AlGaPtO5 in C2/m by r2SCAN → ΔE_f -1.89 eV per atom
lead titanium oxide in Pcca by r2SCAN, harmonic → frequency of the lowest-lying optic mode at the Brillouin-zone centre (r²SCAN, imaginary taken as negative) -10 1/cm, r2SCAN frequency of the highest-lying Γ phonon before the LO-TO correction 847 1/cm, r2SCAN minimum phonon frequency ω_min over cell-doubling modes (< 0 if imaginary) -18 1/cm, r2SCAN most negative phonon frequency (0 if no imaginary modes) -18 1/cm, maximum phonon frequency (r2SCAN) 849 1/cm; vs observed: PbTiO3 (tetragonal perovskite, P4mm): highest zone-centre phonon = 626.8 cm⁻¹ (ceramic, 300 K, unpolarised Raman)